DFT results

PET-OMat-S+D3(BJ) (machine-learned potential) predicts that LiNbO3-type lithium metatantalate has a volume of 10.5 Å³/atom. In experiments on it, the volume is 10.57 Å³/atom (293 K, diffraction).

DFT-HSE06 predicts that La2Cu3Si (Pmm2) has a volume of 21.7 Å³/atom.

DFT-r2SCAN predicts that fluorite-type lanthanum dihydride (Fm-3m, #225) ((110) in-plane biaxial strain of +1%) has a volume of 15.4 Å³/atom. As measured, unstrained LaH2 (Fm-3m) has a volume of 15.17 Å³/atom (diffraction).

DFT-PBEsol gives Mg2GeS4 (I-42m) a volume of 23.6 Å³/atom.

WC predicts that tetragonal LiScPd2 (P4/mmm, #123) has a volume of 15.2 Å³/atom.

revTPSS predicts that tetragonal Ca2Ir2AlSi (P4mm, #99) has a volume of 20.5 Å³/atom.

r2SCAN+SOC predicts that monoclinic Nb4VCrC2N4 (Cm, #8) ((100) in-plane biaxial strain of +3%) has a volume of 10.7 Å³/atom.

PET-MAD-S 1.6 (machine-learned potential) predicts that hexagonal Hf4CuZnN2 (P-6m2, #187) has a volume of 15.1 Å³/atom.

DFT-r2SCAN gives orthorhombic CuGe2P3 (Imm2, #44) a volume of 19.1 Å³/atom.

MACE-MPA-0 (machine-learned potential) predicts that rhombohedral Rb4PbP2 (R-3m, #166) has a volume of 44.8 Å³/atom.

DFT-r2SCAN gives MnSn (P6/mmm) a volume of 19.0 Å³/atom.

PET-OMAD-S (machine-learned potential) predicts that Li2BaTiO4 (I-42m) (+0.75% uniaxial strain along [001]) has a volume of 13.1 Å³/atom.

DFT-PBEsol predicts that hexagonal ScRh3B2 (P6/mmm, #191) has a volume of 12.4 Å³/atom.

DFT (LDA) gives monoclinic GaAl3As2PSb (Pm, #6) a volume of 23.1 Å³/atom.

r2SCAN+SOC predicts that orthorhombic CaLaIrGa (Amm2, #38) has a volume of 24.9 Å³/atom.

DFT-PBEsol predicts that monoclinic Cu2Au3Sn (C2/m, #12) has a volume of 16.1 Å³/atom.

GFN1-xTB (tight binding) gives tetragonal aluminum monophosphide (P42/mnm, #136) a volume of 22.5 Å³/atom.

r2SCAN+rVV10 predicts that rhombohedral InGaPSb (R3m, #160) (+2.4% axial strain in the [0001] direction) has a volume of 27.4 Å³/atom.

DFT (LDA) predicts that trigonal V2SiMoC4 (P3m1, #156) has a volume of 11.2 Å³/atom.

BEEF-vdW gives V4C2AsSe (P-6m2) a volume of 12.2 Å³/atom.

DFT-PBEsol predicts that rhombohedral NaRhSe2 (R3m, #160) has a volume of 20.4 Å³/atom.

DFT-HSE06 gives MgCd4Se2Te3 (R3m) (at 6 GPa) a volume of 29.0 Å³/atom.

DFT-PBEsol gives Zr2Co (I4/mcm) a volume of 17.6 Å³/atom. When it is measured, the volume is 18.62 Å³/atom (diffraction).

BEEF-vdW gives rhombohedral Sr2BN2I (R-3m, #166) a volume of 24.3 Å³/atom. When Sr2BN2I (P21/m) is measured, the volume is 23.97 Å³/atom (diffraction).

PET-OMAD-S (machine-learned potential) gives cubic Ba2ZrTaO6 (Fm-3m, #225) a volume of 14.1 Å³/atom.

DFT-PBEsol gives Mg2ZnCdSe4 (Cm) (+3% biaxial strain in the (010) plane) a volume of 26.5 Å³/atom.

r2SCAN+D3(BJ) predicts that tetragonal AgCuZn4 (P4/mmm, #123) has a volume of 16.2 Å³/atom.

SG4 predicts that trigonal FrK2F3 (P-3m1, #164) has a volume of 22.2 Å³/atom.

rVV10 gives rhombohedral HfSn2S6 (R-3, #148) (under 1 GPa pressure) a volume of 22.9 Å³/atom.

PET-MAD-S 1.6 (machine-learned potential) predicts that Ruddlesden-Popper Ba2SnO4 (I4/mmm) has a volume of 16.4 Å³/atom. When Ba2SnO4 (I4/mmm) is measured, the volume is 16.17 Å³/atom (diffraction).

DFT-r2SCAN gives rhombohedral Zr3Nb3N4 (R32, #155) a volume of 13.4 Å³/atom.

DFT-HSE06 predicts that monoclinic Ba2InSn3 (Cm, #8) (remark: doubtful: it relaxed to a cell whose proportions differ from the given one's by over 8%) has a volume of 34.2 Å³/atom.